Calculations on Ag₄Cl₂IBr [I-4] with GFN1-xTB (tight binding) yield a mean atomic volume of 31 Å3/atom. With mBEEF, we obtain for Mg2Cd3Te5 [I-4m2] a mean atomic volume of 35 Å3/atom. Calculations on Cs2IrCl4IBr [I4mm] with DFT (r2SCAN) yield a mean atomic volume of 32 Å3/atom. With r²SCAN+D3(BJ), we obtain for Hf₃VS₈ [R-3m] a mean atomic volume of 22 Å3/atom. With MACE-MPA-0 (machine-learned potential), we obtain for MnCu2B4 [Immm] (remark: doubtful: it relaxed to a cell whose proportions differ from the given one's by over 8%) a mean atomic volume of 8 Å3/atom. With PET-MAD-S 1.6 (machine-learned potential), we obtain for Mo2GaC MAX phase [P63/mmc] a mean atomic volume of 13 Å3/atom. Calculations on Y₂Cu₂O₅ [P4₂/m] with DFT (r2SCAN) yield a mean atomic volume of 12 Å3/atom. Experiment gives Y2Cu2O5 (Pna21) a volume of 13.05 Å³/atom (diffraction). Calculations on BeK2F4 [I-42m] with SCAN yield a mean atomic volume of 17 Å3/atom. In experiments on BeK2F4 (Pnma), the volume is 14.41 Å³/atom (diffraction). With DFT-LDA, we obtain for FePt2Ga [I4/mmm] a mean atomic volume of 14 Å3/atom. With DFT (PBEsol), we obtain for strontium hafnium oxide [Cmcm] a mean atomic volume of 21 Å3/atom. With MS-B86bl, we obtain for orthorhombic tridymite (silicon(IV) oxide) [C222₁] (ε_[100] = +2%, uniaxial) a mean atomic volume of 16 Å3/atom. In experiments on unstrained SiO2 (C2221), the volume is 15.08 Å³/atom (diffraction). With DFT (r2SCAN), we obtain for Na2ScBiSe2S2 [P2/m] (+1.5% biaxial strain in the (001) plane) a mean atomic volume of 24 Å3/atom. Calculations on La₄IrSeS₂ [P2/m] (ε_[001] = -1.2%, uniaxial) with PET-OMAD-S (machine-learned potential) yield a mean atomic volume of 26 Å3/atom. With PET-MAD-S 1.6 (machine-learned potential), we obtain for Hf₄ScGaN₂ [P-6m2] (ε_[1-100] = +1%, uniaxial) a mean atomic volume of 17 Å3/atom. With r²SCAN+D3(BJ), we obtain for PtSeS [P2/m] (P2/m ordering, 67% unlike pairs) a mean atomic volume of 21 Å3/atom. Calculations on TiVNi₂Si₄ [P4/mmm] (P4/mmm ordering, 33% unlike pairs) with DFT (r2SCAN) yield a mean atomic volume of 12 Å3/atom. Calculations on Zn₂InSb₂ [I4/mmm] with vdW-DF-cx yield a mean atomic volume of 24 Å3/atom. With DFT (r2SCAN), we obtain for Co₆Al₂BC [R-3m] a mean atomic volume of 10 Å3/atom. With DFT-LDA, we obtain for VSi [P213] a mean atomic volume of 13 Å3/atom. Calculations on ZrAg₂Ga [Fm-3m] with SOGGA yield a mean atomic volume of 17 Å3/atom. Calculations on Sr2MgSe3 [P-3m1] with DFT (r2SCAN) yield a mean atomic volume of 27 Å3/atom. With hybrid DFT (HSE06), we obtain for MoPt2-type VNi₂ ((001) biaxial strain, ε = +1.2%) a mean atomic volume of 11 Å3/atom. Experimentally, unstrained VNi2 (Immm) has a volume of 11.57 Å³/atom (diffraction). Calculations on CdHg3S4 [I-42m] with DFT (PBEsol) yield a mean atomic volume of 25 Å3/atom. With DFT (r2SCAN), we obtain for CuGaTeS [Cc] ((001) biaxial strain, ε = +2%) a mean atomic volume of 23 Å3/atom. With SCAN+rVV10, we obtain for O [P42/mnm] a mean atomic volume of 16 Å3/atom. Calculations on LiCoN [Pmn21] (+4.5% biaxial strain in the (010) plane) with DFT (r2SCAN) yield a mean atomic volume of 10 Å3/atom. Calculations on HfTiMo2O10 [P-1] with MACE-MPA-0 (machine-learned potential) yield a mean atomic volume of 16 Å3/atom. With DFT (r2SCAN), we obtain for SrAs₂Se₃S [P1] (P1 ordering, 36% unlike pairs) a mean atomic volume of 29 Å3/atom. Calculations on PdRu6Sn4 [P3m1] with PET-OMat-S (machine-learned potential) yield a mean atomic volume of 17 Å3/atom. With DFT (r2SCAN), we obtain for PbGeSi [P-3m1] a mean atomic volume of 27 Å3/atom. With PET-OMat-S (machine-learned potential), we obtain for Ca2PdZn2 [Immm] a mean atomic volume of 23 Å3/atom. With HSE06+D3, we obtain for C₄H₆N₂Se₄ [P-1] (1 GPa) a mean atomic volume of 13 Å3/atom.